Simulation summary

SiO2 in Ibam, Re substituting for Si (site 1 of 2), 1 in 12 | SCAN+rVV10 | calculated largest E_g near the Fermi energy 2.807 eV | calculated E_gap (HOMO-LUMO) 1.499 eV; vs measured: undoped SiO2 (phase not stated): band gap 9.0 eV (300 K)
HfSeTe in C2/m, sheet, 1 layer | rVV10 | average DOS within approximately ±0.2 eV of the Fermi level 0.145 states/eV per atom
stannite Cu₂HgSnSe₄, In_Sn center, 1 of 5 replaced | DFT (PBEsol) | ΔE_sub -0.25 eV
FrRbK2Br2Cl2 in P2/m | PET-MAD-S 1.6 (machine-learned potential) | ΔE_f -2.12 eV atom⁻¹
La₃Ni₂N₃P₂ in #139, (1 0 0) slab, t_film = 3.8 Å | r2SCAN+rVV10 | average DOS within approximately ±0.2 eV of the Fermi level 0.494 states/eV per atom
RhCo₂NiAl₄ in #166 | MACE-MPA-0 (machine-learned potential) | Voigt–Reuss–Hill shear modulus 88.78 GPa | E_VRH 229.7 GPa | C11 321.6 GPa | C12 123.0 GPa | C13 107.2 GPa | C33 351.1 GPa
ordered Al₀.₇₅Ga₀.₂₅N in #156 | SCAN | calculated largest E_g near the Fermi energy 3.847 eV | calculated E_gap (HOMO-LUMO) 3.847 eV; vs measured: Al0.75Ga0.25N (alloy, wurtzite, P63mc): band gap 5.25 eV (film, 300 K, deep-UV photoluminescence)
AlPtNi₁₂Cu₂ in #139 | DFT (PBEsol) | volume per atom 10.9 Å³ per atom
Hf₂TaSSe₅ in #8 | HSE12s | calculated band gap E_g 0.00 eV
ScRuCoP₂ in #119, (1 0 0) slab, t_film = 7.6 Å | DFT (PBEsol) | surface energy γ 2.09 J m-2
ordered Zn₀.₃Cd₀.₁Hg₀.₆S₀.₂Te₀.₈ in #8 | DFT (PBEsol) (remark: doubtful: the cell and its end members may not have kept one structure) | mixing energy relative to Cd₂Hg₃STe₄ and Zn₂Hg₃STe₄ in the R3m structure -12.18 meV/atom
TlSe-type InGaTe2 in I4/mcm | r2SCAN0 | calculated largest E_g near the Fermi energy 0.969 eV | calculated E_gap (HOMO-LUMO) 0.969 eV
FeGa3 in P42/mnm, Bi substituting for Ga (3-fold site), 1 in 24 | r2SCAN+rVV10 | calculated largest E_g near the Fermi energy 0.227 eV | calculated E_gap (HOMO-LUMO) 0.227 eV
B2 BaTe, neutral Teᵢ center, Ba-rich limit, 32-atom supercell | HSE06 hybrid DFT (remark: doubtful: it includes the strain energy of another functional's geometry) | formation enthalpy 4.48 eV
TiNbWRu in Pmmm, neutral W vacancy, 32-atom cell | r2SCAN meta-GGA | mean outward relaxation of the nearest neighbours around the defect -0.064 angstrom | maximum atomic displacement in the host lattice 0.067 angstrom
MgHg4STe4 in Imm2 | PET-OMat-S (machine-learned potential) | volume per atom 34.0 Å³ per atom